{"compound": "rhombohedral Ca1 H1 Sb1 Zn1", "space_group": "R3m", "system": "(11-20) facet, 8.6 Å thick", "method": "DFT-HSE06", "EA [eV]": 2.78}
{"compound": "orthorhombic Au1 Sr2", "space_group": "Pnnm", "system": "(001) facet, 9.0 Å thick", "method": "BLYP", "remark": "doubtful: it includes the strain energy of another functional's geometry", "γ_surf [J/m2]": 0.36}
{"compound": "triclinic S1 Sc4 Te5", "space_group": "P-1", "system": "As on the Te site (site 1 of 3), 1 out of 15", "method": "r²SCAN+SOC", "remark": "doubtful: it includes the strain energy of another functional's geometry", "substitutional energy [eV]": 0.71}
{"compound": "monoclinic Cd3 Hg2 Te5", "space_group": "Cm", "system": "neutral antisite Te on the Hg sublattice (site 2 of 2), 30-atom simulation cell", "method": "DFT-HSE06", "calculated maximum gap around the Fermi energy [eV]": 1.027, "calculated occupied-unoccupied gap [eV]": 1.027}
{"compound": "orthorhombic Sr2Si (distrontium silicide)", "space_group": "Pnma", "method": "DFT-PBEsol", "calculated band gap [eV]": 0.25}
{"compound": "delafossite CuGaO2", "space_group": "R-3m", "system": "Mo substituting for Ga, 25% Mo", "expt.": "undoped CuGaO2 (R-3m): band gap = 2.55 eV (powder, optical absorption)", "method": "GW (G₀W₀@r²SCAN)", "calculated maximum gap around the Fermi energy [eV]": 1.858, "calculated occupied-unoccupied gap [eV]": 1.858}
{"compound": "tetragonal Ca2 Mg1 P3 Pt7", "space_group": "I-4m2", "system": "neutral antisite Pt on the P sublattice (4-fold site), 26-site supercell, all Δμ = 0 relative to the elemental phases", "method": "DFT-PBEsol", "energy of formation [eV]": 3.13}
{"compound": "Mn2FeGe3", "space_group": "Cmmm", "method": "r²SCAN+rVV10", "D(E) averaged from about 0.4 eV below to about 0.4 eV above EF [states/eV per atom]": 0.427, "spin polarization ratio near the Fermi energy [%]": -6.76, "max. atomic spin moment ms [Bohr magnetons]": 2.469}